Computed values

With HSE06, we obtain for Sn replacing Ga adjacent to antisite Ga on the As sublattice in zincblende gallium arsenide (remark: Ga_As–Sn_Ga(-1) can rearrange into a lower defect) a pair binding energy (EF = Ev + Eg/2, positive means attraction) of 1.07 eV and a pair binding energy (n-type limit, EF = Ec, positive means attraction) of 1.11 eV.
With r2SCAN with HSE06 band edges, we obtain for Sn replacing Bi in Bi2Ge3O9 in P6_3/m, hexagonal a ZPL position for electron capture by a center of charge 0 of 2.29 eV, a dFC (electron capture, initial charge state 0) of 0.97 eV, an average phonon energy for electron capture in charge state 0 of 53 meV, a S (Huang–Rhys, lower bound) for e⁻ capture at q = 0 of 18.3, a classical barrier for electron capture by multiphonon emission at a center of charge 0 of 0.45 eV and a PL peak position for radiative electron capture by the 0 charge state of 1.32 eV.
Calculations on the (110) facet of Ca2V2O7 (calcium pyrovanadate) in P-1, triclinic (terminated by 2 O over Ca, from the bulk band edges) with r2SCAN yield an E_vac − E_VBM of 7.5 eV.
Calculations on interstitial Ca diffusion in ordered ferroelectric HZO (doubly positive) with r2SCAN (remark: r2SCAN's barrier changed by +0.34 eV from the smaller supercell to the larger, so it may not be converged in the cell's size) yield a migration barrier along [1 0 0] of 2.20 eV, a (0 1 0) in-plane migration barrier (upper bound) of 2.31 eV and an upper limit of the migration energy for three-dimensional diffusion of 2.46 eV.
With r2SCAN, we obtain for the (001) facet of Nb4N5 in I4/m, tetragonal (terminated by Nb4N5 over Nb4N5) a direction-averaged surface stress (tensile positive) of 4.1 N/m.
Calculations on N replacing O in YScO2Se in P2_1/m, monoclinic (site 2e at 0.97 0.25 0.1, in the growth that favours it most) with r2SCAN with HSE06 band edges (remark: further charges may be stable) yield a ΔEf(q = +1) with the Fermi energy at the VBM of 1.52 eV and a ΔEf(q = -1) with the Fermi energy at the VBM of 2.38 eV.
With r2SCAN, we obtain for the (105) facet of Sc5AsSe4 in Immm, orthorhombic (terminated by Sc5AsSe4 over Sc5AsSe4) an As surface-atom displacement along the outward normal, referenced to the slab center of 0.20 angstrom.
Calculations on the (10-14) facet of CaZrO3 (calcium zirconate) in R-3c, rhombohedral (terminated by O over CaZrO) with r2SCAN yield a surface formation energy of 1.3 J/m^2.
Calculations on La on Sr's site in SrTaF7 in P21/m (in the growth that favours it most) with r2SCAN with HSE06 band edges (remark: further charges may be stable; Its formation energy is below zero at every Fermi level, so either the crystal takes up this defect in bulk, or a competing phase that would limit it isn't listed) yield a ΔHf (EF = E_VBM + Eg/2) of -2.28 eV.
Calculations on the (11-21) facet of ZrNiAl in P-62m, hexagonal (terminated by NiAl over Zr and, on the other side, terminated by 2 Ni over 2 Zr) with r2SCAN yield an average surface energy of the two slab faces of 1.98 J/m^2 and an average tensile surface stress (τ11 + τ22)/2 of 1.8 N/m.
Calculations on a random alloy of MnAl0.75Ga0.25 in P4/mmm, tetragonal with r2SCAN yield an atomic volume of 14 Å³/atom.
With r2SCAN with HSE06 band edges, we obtain for F on O's site in KNa2P3O9 in P-1 (site 2i at 0.39 0.11 0.23) an ε(+/-) − Ev of 4.52 eV and an Ec − ε(+/-) of 2.64 eV.
Calculations on a random alloy of ZrTe1.5S1.5 in P21/m with r2SCAN+rVV10 yield a formation energy of -1.1 eV per atom.
With r2SCAN, we obtain for the (100) facet of La3Ni2Ge4 in C2/m, monoclinic (terminated by Ge over Ni) an E_vac − EF of 4.3 eV.
With HSE06, we obtain for Li on Cd's site in Na6CdCl8 in Fm-3m an ε(+/0) − Ev of 0.55 eV, an Ec − ε(+/0) of 5.05 eV, an ε(0/-) − Ev of 0.87 eV and an Ec − ε(0/-) of 4.72 eV.
As measured, Sb2Se3 (orthorhombic, Pbnm setting, Pnma) has an ionisation energy of 5.13 eV ((100) face, XPS valence band edge and secondary electron cut-off). Calculations on the (010) facet of Sb2Se3 (antimony selenide) in P2_1/c, monoclinic (terminated by Se over Se and 2 Sb, from the bulk band edges) with HSE06 yield an E_vac − E_VBM of 5.5 eV.